DFT results

Mg2CdIn2SiO8 (Cm), +1.6% biaxial strain in the (001) plane by PET-OMAD-S (machine-learned potential) -> cell volume per atom 12.1 A^3/atom
Ni1 Pd1 Pt2 Si4 (Pm), (001) in-plane biaxial strain of -1% by DFT (PBEsol) -> cell volume per atom 13.9 A^3/atom
C1 Hf2 N1 Zr1 (R3m) by DFT (r2SCAN) -> cell volume per atom 14.7 A^3/atom
silicon(IV) oxide (P6$_{2}$22), under uniaxial strain of -0.75% in the [0001] direction by DFT-LDA -> cell volume per atom 13.5 A^3/atom; vs experiment: unstrained SiO2 (P6222): volume 13.23 Å³/atom (diffraction)
Ta2AsP (Imm2), +1% uniaxial strain along [010] by DFT (PBE) -> cell volume per atom 16.8 A^3/atom
Mg1 Te2 Zn1 (Cmmm) by SevenNet-l3i5 (machine-learned potential) -> cell volume per atom 33.7 A^3/atom
As4 Fe1 (C2/c), (100) in-plane biaxial strain of +1.5% by DFT (PBEsol) -> cell volume per atom 18.3 A^3/atom
Cr3 In1 N1 (Pm$\bar{3}$m) by DFT (PBE) -> cell volume per atom 12.1 A^3/atom
Ba3 Fe2 O6 (I4/mmm) by PET-OMat-S (machine-learned potential) -> cell volume per atom 16.3 A^3/atom
Ru1 W7 (Im$\bar{3}$m) by SevenNet-l3i5 (machine-learned potential) -> cell volume per atom 16.1 A^3/atom
In7P4As2Sb (Cm) by DFT (PBEsol) -> cell volume per atom 27.4 A^3/atom
manganic oxide (R$\bar{3}$c), in the ferromagnetic phase by DFT (PBEsol) -> cell volume per atom 8.8 A^3/atom; vs experiment: Mn2O3 (Ia-3): volume 10.48 Å³/atom (diffraction)